Calculated properties

Task: estimate the SCAN result for an ultrathin sheet of GaInSSe (remark: without LO-TO splitting).
Answer: highest-frequency Γ mode without LO–TO splitting 320 1/cm

Q: What does GGA-PBE give for Sr2OF2 [Cmmm, No. 65] (remark: doubtful)?
A: The harmonic mean of the directional hole effective masses is 3.187 m_e.

Task: estimate the MACE-MPA-0 (machine-learned potential) result for a sheet of VNbS4 (+2% uniaxial strain along a shortest lattice vector).
Answer: total energy per atom referenced to zero strain 3.588 meV per atom and uniaxial membrane stress (negative in compression) 1.851 N/m

Q: What does PBEsol+D3(BJ) give for ZnSe?
A: The mean atomic volume is 22 Å³ per atom.
Experimentally, ZnSe (F-43m) has a volume of 22.55 Å³/atom (diffraction).

Task: estimate the MACE-MPA-0 (machine-learned potential) result for AlInPAs [R3m, No. 160].
Answer: softest optical mode frequency at q = 0 (negative if unstable) 63.16 1/cm

Task: estimate the revTPSS result for ordered Si0.5Ge0.5 [P3m1, No. 156].
Answer: E_form 0.0 eV per atom

Q: What does GGA-PBEsol give for Cd4S2SeTe [P3m1, No. 156] (P3m1 order with 30% unlike pairs)?
A: The total energy minus that of the P3m1 configuration in which 40% of pairs are unlike is -0.873 meV per atom.

Q: What does CHGNet 0.3.0 (machine-learned potential) give for an ultrathin sheet of InBiSe3 (-1.6% biaxial strain in its plane) (remark: without LO-TO splitting)?
A: The highest-frequency Γ mode without LO–TO splitting is 151 1/cm.

Q: What does DFT-LDA give for AlYO3 [Imma, No. 74] (+1% biaxial strain in the (001) plane)?
A: The electron effective mass m* is 0.77 m_e.

Task: estimate the MACE-MPA-0 (machine-learned potential) result for Co3NiSi8 [C2/m] (-0.5% biaxial strain in the (001) plane).
Answer: total energy per atom referenced to zero strain 0.498 meV per atom and mean in-plane stress (negative in compression) -1.234 GPa

Q: What does r²SCAN give for B2NP [P3m1] (remark: without LO-TO splitting)?
A: The highest-frequency Γ mode without LO–TO splitting is 968 1/cm.

Task: estimate the GGA-PBE result for Al2YInN4 [Pmm2, No. 25].
Answer: harmonic mean of the directional hole effective masses 0.215 m_e

Task: estimate the GGA-PBEsol result for InAl5P6 [Cm].
Answer: harmonic mean of the directional hole effective masses 0.327 m_e

Task: estimate the PET-OMat-S (machine-learned potential) result for GeVN2 [R-3m, No. 166].
Answer: elastic stiffness constant C44 90.11 GPa, ν_VRH 0.156, isotropic aggregate V_P 6.532 km/s, speed of sound (shear waves, polycrystal) 4.171 km/s and θ_D from elastic constants 627.1 K

Q: What does SevenNet-0 (machine-learned potential) give for Ag4CuPdIn2 [Pmm2]?
A: The arithmetic mean of the Voigt and Reuss shear moduli is 16.21 GPa, the VRH Young's modulus is 46.04 GPa, the ν_VRH is 0.420, the isotropic aggregate V_P is 3.470 km/s, the speed of sound (shear waves, polycrystal) is 1.290 km/s and the θ_D from elastic constants is 167.3 K.

Q: What does SevenNet-0+D3(BJ) (machine-learned potential) give for PdK2F6 [Fm-3m, No. 225]?
A: The E_form is -2.1 eV per atom.
In the lab, PdK2F6 (P-3m1) shows a formation enthalpy of -2040 kJ/mol (at 298 K, by solution calorimetry).